DFT (r2SCAN) predicts that AlSb (aluminum antimonide) (space group F$\bar{4}$3m, No. 216) has a volume of 29 Å³/atom. As measured, it has a volume of 28.86 Å³/atom (diffraction).

DFT (r2SCAN) predicts that LiLaMg2 (space group Cmcm) has a volume of 26 Å³/atom.

DFT (r2SCAN) predicts that Ra$_{2}$BaAu$_{2}$ (space group P4/mbm, No. 127) has a volume of 40 Å³/atom.

DFT (r2SCAN) predicts that Zr$_{2}$Co (space group I4/mcm, No. 140) has a volume of 19 Å³/atom. In experiments on it, the volume is 18.62 Å³/atom (diffraction).

r²SCAN+rVV10 gives Ta$_{2}$SiCS$_{4}$ (space group P$\bar{3}$m1, No. 164) a volume of 17 Å³/atom.

hybrid DFT (HSE06) gives GaAsO4 (space group I41md) a volume of 9 Å³/atom. Experiment gives GaAsO4 (P3121) a volume of 13.63 Å³/atom (293 K, diffraction).

r²SCAN+rVV10 gives r-BS (space group R-3m) a volume of 14 Å³/atom.

DFT (r2SCAN) predicts that LiLu$_{2}$Ir (space group Fm$\bar{3}$m, No. 225) has a volume of 19 Å³/atom.

r²SCAN+D4 gives AlO(OH)·H$_{2}$O (space group P2$_{1}$, No. 4) a volume of 8 Å³/atom. As measured, AlH3O3 (P21/c) has a volume of 7.64 Å³/atom (diffraction).

optB86b-vdW predicts that PbHSeBr (space group C2/m) has a volume of 26 Å³/atom.

DFT (PBEsol) gives ScZrRhZn (space group F$\bar{4}$3m, No. 216) a volume of 17 Å³/atom.

hybrid DFT (HSE06) predicts that Ga$_{3}$O$_{3}$(AsO$_{4}$) (space group R3m, No. 160) has a volume of 12 Å³/atom.

r²SCAN+rVV10 gives CaTeO$_{3}$ (calcium tellurite) (space group P2$_{1}$/c, No. 14) a volume of 16 Å³/atom. In experiments on CaTeO3 (P21/c), the volume is 16.89 Å³/atom (diffraction).

DFT (r2SCAN) predicts that CeInNSe$_{2}$ (space group P4/nmm, No. 129) has a volume of 22 Å³/atom.

DFT (r2SCAN) gives Sc$_{2}$TcAg$_{2}$ (space group P4/mmm, No. 123) a volume of 18 Å³/atom.

r²SCAN+rVV10 gives CsTa2O5F (space group Imma) a volume of 16 Å³/atom.